Simulation summary

Formula, Space group, Case, Theory, Cell volume per atom [Å3/atom], expt.
Pb2Mg4SSe5, "P3m1, No. 156", -, r2SCAN meta-GGA, 29, -
Ti2Fe3Al, "P4/mmm, No. 123", -, rMS-RPBEl, 12, -
SrFe2Ga5, "Immm, No. 71", -, PET-OMat-S (machine-learned potential), 18, -
Y2IrPd3, R-3m, at 12 GPa, HISS, 17, -
La6Mn2InGaS14, "P3, No. 143", (0001)-layered antiferromagnetic order, r2SCAN+rVV10, 23, -
Sc2In2AlN5, "R3m, No. 160", at 20 GPa, DFT (PBEsol), 10, -
ordered Hf0.5Zr0.5Mg2, "Immm, No. 71", -, MACE-MPA-0 (machine-learned potential), 22, -
silver hexafluoroantimonate, "Fm-3m, No. 225", -, DFT-LDA, 18, AgSbF6 (Ia-3): volume 14.93 Å³/atom (diffraction)